Computed values

[DFT-PBEsol] Ba2LaNbO6 (C2/m): εs = 50; vs measured: static permittivity = 45 (Hakki-Coleman resonator)
[DFT-PBEsol] K2RbYI6 (R3): εs = 6
[DFT-PBEsol] Rb2AuCuSe2 (C2/m), +2% uniaxial strain along [001]: εs = 9
[DFT-PBEsol] CN (Pnnm): εs = 7
[DFT-PBEsol] RbAg3Se2 (P-3m1): εs = 8
[DFT-r2SCAN] Sr4SnPbO8 (C2/m), on the lattice of Sr4TiSnO8: εs = 17
[DFT-PBEsol] ordered Na0.5Li0.5BeP (P-3m1): εs = 14
[DFT-PBEsol] Ba4SiGeS4Se4 (Pm), -1.5% uniaxial strain along [010]: εs = 12
[DFT-r2SCAN] LuOH (R-3m): εs = 14
[DFT-PBEsol] SrHfO3 (C2/m): εs = 13; vs measured: SrHfO3 (orthorhombic perovskite, Pnma): static permittivity = 26.2 (300 K, parallel-plate capacitance)
[DFT-r2SCAN] CaCdF4 (I41/amd): εs = 8
[DFT-PBEsol] ordered Mg0.25Cd0.25Zn0.5S (I-42m), -1.5% uniaxial strain along [110]: εs = 9
[DFT-r2SCAN] ordered MgS0.4Se0.2Te0.4 (Cm): εs = 7
[DFT-PBEsol] ordered Cd0.25Zn0.75Te (P-4m2), +0.8% biaxial strain in the (001) plane (remark: doubtful): εs = 12
[DFT-PBEsol] Sc3In2YN6 (P2/m) (remark: doubtful): εs = 79
[DFT-r2SCAN] MgCdZnO3 (P-3m1), -3% uniaxial strain along [0001], other dimensions held: εs = 15
[DFT-PBEsol] bixbyite Al2O3: εs = 10; vs measured: Al2O3 (hexagonal, R-3c): static permittivity = 9.4
[DFT-PBEsol] MgCd3S3Se (Pm) (remark: doubtful): εs = 9
[DFT-PBEsol] Ti2Ge5C7 (R3m), -1.2% biaxial strain in the (0001) plane: εs = 16
[DFT-PBEsol] Rb2GeF4Br2 (I4/mmm), +2.25% biaxial strain in the (100) plane: εs = 5
[DFT-r2SCAN] Cs2Na2Mg4SbAs3 (I4mm), -1.2% biaxial strain in the (001) plane: εs = 12
[DFT-PBEsol] Ba2SrPbSe4 (P2/m), +2.25% biaxial strain in the (001) plane: εs = 23
[DFT-r2SCAN] BeCdSe2 (P-4m2): εs = 10
[DFT (LDA)] Ba3OS2 (P-3m1): εs = 31